Computed values

At the DFT (r2SCAN) level, Mg1 O3 Pt1 (space group R3c, No. 161) shows a mean atomic volume of 10 Å3/atom.
At the mBEEF level, NiAs-type PtSn (space group P6_3/mmc, No. 194) (+0.8% biaxial strain in the (11-20) plane) shows a mean atomic volume of 20 Å3/atom. Measurements on unstrained PtSn (P63/mmc) find a volume of 19.91 Å³/atom (diffraction).
At the DFT (r2SCAN) level, As1 In1 O4 (space group Cmmm, No. 65) shows a mean atomic volume of 11 Å3/atom.
At the hybrid DFT (HSE06) level, B1 Ir2 (space group P6_3/mmc, No. 194) shows a mean atomic volume of 12 Å3/atom.
According to vdW-DF2, Ba2 Bi1 La1 O6 (space group Fm-3m, No. 225) has a mean atomic volume of 19 Å3/atom.
According to hybrid DFT (HSE06), Ba1 Cu1 Ir2 (space group R3m, No. 160) has a mean atomic volume of 23 Å3/atom.
At the DFT (r2SCAN) level, delafossite LaCuO2 (space group R-3m, No. 166) shows a mean atomic volume of 18 Å3/atom. In experiments on it, the volume is 18.10 Å³/atom (diffraction).
According to DFT (PBEsol), rock-salt ScN (space group Fm-3m) (-3% biaxial strain in the (110) plane) has a mean atomic volume of 11 Å3/atom. When unstrained ScN (Fm-3m) is measured, the volume is 11.46 Å³/atom (diffraction).